Gd5Si3 (No. 193) | r2SCAN+D3 | magnetic moment: 4.75 μB per atom
Sr2CuO2Cl2 (No. 139) | DFT (PBE) | magnetic moment: 0.00 μB per atom
orthorhombic CrB | r2SCAN0 (remark: in its own antiferromagnetic order) | magnetic moment: 0.00 μB per atom
C15 ZrCo2 (No. 227) | rVV10 | magnetic moment: 0.11 μB per atom
312 MAX phase Ti3GeC2 | revPBE+D3 | magnetic moment: 0.00 μB per atom
YCo3B2 (No. 191) | optB86b-vdW | magnetic moment: 0.00 μB per atom
Cu2MnAl Heusler alloy | r2SCANh | magnetic moment: 0.92 μB per atom [lab value: saturation moment per atom 1 μB (extrapolated to 0 K)]
kagome FeGe | LAK | magnetic moment: 1.29 μB per atom [lab value: FeGe (cubic B20, P213): saturation moment per atom 0.5 μB]
2-MnP4 (No. 2) | PBE+U | magnetic moment: 0.88 μB per atom
Cr3B4 (No. 71) | rVV10 | magnetic moment: 0.00 μB per atom
KEuSiS4 (No. 4) | rev-vdW-DF2 | magnetic moment: 0.86 μB per atom
B20 MnSi (No. 198) | r2SCAN0 | magnetic moment: 0.01 μB per atom [lab value: saturation moment per atom 0.2 μB (below Curie temperature)]
rocksalt MnO | B3LYP (remark: in its own antiferromagnetic order) | magnetic moment: 0.00 μB per atom
TaCl3 (C2/m) | r2SCAN0 | magnetic moment: 0.00 μB per atom
Heusler Ni2VGa | r2SCAN meta-GGA | magnetic moment: 0.00 μB per atom
CeNiC2 (Amm2) | DFT (PBE) (remark: in its own antiferromagnetic order) | magnetic moment: 0.00 μB per atom